AlB3P4 (Pmm2, no. 25) was studied in r2SCAN+D3(BJ), where its cell volume per atom equals 18 Å^3/atom. SnGe2Se3 (Cm) was studied in DFT (PBEsol), where its calculated bandgap energy equals 0.2 eV. Within PET-MAD-S 1.6 (machine-learned potential), SiGe (Pmma, no. 51) ((100) plane strained biaxially by +2.4%) (remark: without LO-TO splitting) is found to have a maximum zone-center phonon frequency (no LO-TO splitting) of 469 cm⁻¹. In experiments on Si0.5Ge0.5 (diamond-type random alloy, Fd-3m), the highest zone-centre phonon is 490 cm⁻¹ (film, 300 K, Raman scattering). Within DFT (PBEsol), B2 ScAl (Pm-3m, no. 221) ((001) plane strained biaxially by -2.4%) (remark: doubtful: differences from other cells or methods may come from unequal k-meshes, smearings or other settings) is found to have a wavenumber of the lowest-lying optical phonon at the Brillouin zone centre (negative if imaginary) of 291.5 cm⁻¹. B2 NiMn (with the lattice vectors of NiGa) was studied in DFT (PBE), where its compression modulus equals 147 GPa. Within DFT-LDA, ZnSiO3 (C2/m) (+1% uniaxial strain along [010]) is found to have a cell volume per atom of 9 Å^3/atom. As measured, unstrained ZnSiO3 (C2/c) has a volume of 11.05 Å³/atom (diffraction). TaWRu3Co3 (P4mm) (-1.5% biaxial strain in the (001) plane) was studied in PET-MAD-S 1.6 (machine-learned potential), where its cell volume per atom equals 13 Å^3/atom. Within LDA (VWN), Co5Ni2Cu (P3m1, no. 156) (with the lattice vectors of Co5Ag2Cu) is found to have a density of electronic states g(E) within roughly 0.2 eV on either side of the Fermi level of 1.098 states/eV per atom, a spin polarization ratio near the Fermi energy of -67.57 % and a maximum local spin moment of 1.792 μ_B. AlB7P8 (Fmm2, no. 42) was studied in GFN1-xTB (tight binding) (remark: doubtful), where its CBM effective mass equals 0.67 m_0. Ca3SbN (Pm-3m, no. 221) ([110] axis strained uniaxially by +1%) was studied in PET-OMat-S (machine-learned potential), where its wavenumber of the lowest-lying optical phonon at the Brillouin zone centre (negative if imaginary) equals 99.09 cm⁻¹. Within PW91, Fe2SSe (P4/nmm, no. 129) ((001) plane strained biaxially by +1.5%) (remark: doubtful) is found to have a density of electronic states g(E) within roughly 0.2 eV on either side of the Fermi level of 0.629 states/eV per atom. Within DFT (PBEsol), BaMoO3 (Cmcm, no. 63) is found to have a cell volume per atom of 14 Å^3/atom. H2CdGeO4 (Pm) (+1% biaxial strain in the (001) plane, other dimensions held) was studied in revPBE, where its calculated bandgap energy equals 1.2 eV. Within DFT (PBE), HfNbTi2O8 (Pm, no. 6) (+2.4% shear deformation between [100] and [010]) is found to have a calculated bandgap energy of 0.0 eV. Pd2InSb (P2_1, no. 4) (4 GPa) was studied in DFT (PBEsol) (remark: doubtful), where its density of electronic states g(E) within roughly 0.2 eV on either side of the Fermi level equals 0.285 states/eV per atom. Within DFT-LDA, ZrSSe (R3m, no. 160) is found to have a cell volume per atom of 22 Å^3/atom. Within MACE-MPA-0 (machine-learned potential), NiFe9 (P-6m2, no. 187) is found to have a cell volume per atom of 11 Å^3/atom. Within r2SCAN meta-GGA, La3YO6 (Pm, no. 6) is found to have a shortest bond length from Y to its first coordination sphere of 2.238 Å and a first-shell Y bond distance (max.) of 2.256 Å. RbZn2BO3Cl2 (R32, no. 155) was studied in SCAN, where its CBM effective mass equals 0.49 m_0. cadmoindite (CdIn2S4) was studied in PET-OMat-S (machine-learned potential), where its modulus of rigidity (Hill average) equals 21.69 GPa, its VRH Young's modulus equals 58.38 GPa, its elastic stiffness c11 equals 78.03 GPa, its elastic stiffness c12 equals 55.69 GPa, its elastic stiffness c44 equals 33.75 GPa and its isotropic Poisson ratio (VRH) equals 0.346. As measured, it has a C11 of 121.5 GPa (spinel, 300 K, Brillouin scattering), a C12 of 24.6 GPa (spinel, 300 K, Brillouin scattering) and a C44 of 25.7 GPa (spinel, 300 K, Brillouin scattering). Within GFN1-xTB (tight binding), GeSi15 (P3m1) (+2.4% shear strain between [0001] and [11-20]) (remark: doubtful: the gap is so narrow that the bands may be inverted) is found to have a hole effective mass (harmonic mean over directions) of 0.372 m_0. Within r2SCAN meta-GGA, Au2ZnSnTe4 (I-42m, no. 121) is found to have a density of electronic states g(E) within roughly 0.2 eV on either side of the Fermi level of 0.122 states/eV per atom. Within DFT (PBE), TiVSi4 (Amm2) is found to have a density of electronic states g(E) within roughly 0.2 eV on either side of the Fermi level of 0.499 states/eV per atom. TiO2-II (Pbcn, no. 60) (+1.6% strain along the [001] axis, no transverse cell relaxation) was studied in LAK, where its hole effective mass (harmonic mean over directions) equals 1.494 m_0, its elastic strain energy equals 2.495 meV per atom and its applied uniaxial stress (σ > 0 for tension) equals 6.160 GPa. Measurements on unstrained TiO2 (anatase, I41/amd) find a hole mass of 0.8 m_e. Within DFT (PBE), Pr3Fe8B6 (Fmmm) is found to have an a-axis length of 5.135 Å, a lattice constant b of 9.475 Å and a lattice constant c of 16.84 Å. Cr2F5 (C2/c, no. 15) ([010] axis strained uniaxially by -1.5%) was studied in DFT (PBE), where its magnetization M equals 1.0 μ_B/atom. Within DFT (PBEsol), zinc-blende ZnSe (F-43m) (+1.2% uniaxial strain along [110]) is found to have a cell volume per atom of 23 Å^3/atom. In experiments on unstrained ZnSe (F-43m), the volume is 22.76 Å³/atom (diffraction). Within DFT-LDA, Pb4SSe2Te (R3m, no. 160) ((0001) plane strained biaxially by -1%) (remark: doubtful: the gap is so narrow that the bands may be inverted) is found to have a CBM effective mass of 0.12 m_0. rock-salt ZnS (Fm-3m) was studied in PBE+D3(BJ), where its enthalpy of formation equals -0.6 eV/atom. Measurements on ZnS (F-43m) find a formation enthalpy of -205.98 kJ/mol (298 K, more stable of two crystalline forms). ZnGeN2 (R-3m, no. 166) was studied in HSE06@PBE, where its calculated smallest valence-to-conduction band gap at the same k-point equals 2.101 eV. Measurements on ZnGeN2 (orthorhombic, Pna21) find a band gap of 3.3 eV (direct). RuCuAg (I4mm, no. 107) ((110) plane strained biaxially by +1%) was studied in DFT (PBEsol), where its cell volume per atom equals 14 Å^3/atom. Within SevenNet-l3i5 (machine-learned potential), Cu2NbBiO6 (R-3) is found to have a modulus of rigidity (Hill average) of 32.05 GPa, a VRH Young's modulus of 88.44 GPa, an elastic stiffness c11 of 218.4 GPa, an elastic stiffness c12 of 163.1 GPa, an elastic stiffness c13 of 92.20 GPa and an elastic stiffness c33 of 109.6 GPa.